1. Co2TaAl (Fm-3m), (110) surface: DFT-r2SCAN work function 4.63 eV
2. ordered Sr0.5Ca0.5F2 (I41/amd): diffusion Monte Carlo on cohesion (with LDA's fixed nodes) cohesive energy by diffusion Monte Carlo 5.38 eV per atom
3. LiAgF4 (C2/c), (111) surface: DFT-r2SCAN surface energy 0.35 J/m2
4. barium tellurite (P21/m): DFT-HSE06 calculated band gap 3.85 eV; vs measured: optical gap 3.8 eV (from a Tauc plot for direct transitions, at an unstated temperature, by diffuse reflectance, on a powder)
5. CuNa2As (Cmcm): r2SCAN+rVV10 volume 20.4 Å³/atom
6. Bi4O7 (P-1): r2SCAN+rVV10 density 9.32 g/cm³, energy above competing phases -9 meV/atom, cohesive energy 4.00 eV/atom
7. nickel tungstate (120) surface (P2/c): r2SCAN+U surface energy 1.03 J/m2
8. Mn2CaAs2 (P-3m1): DFT-r2SCAN bulk modulus 59 GPa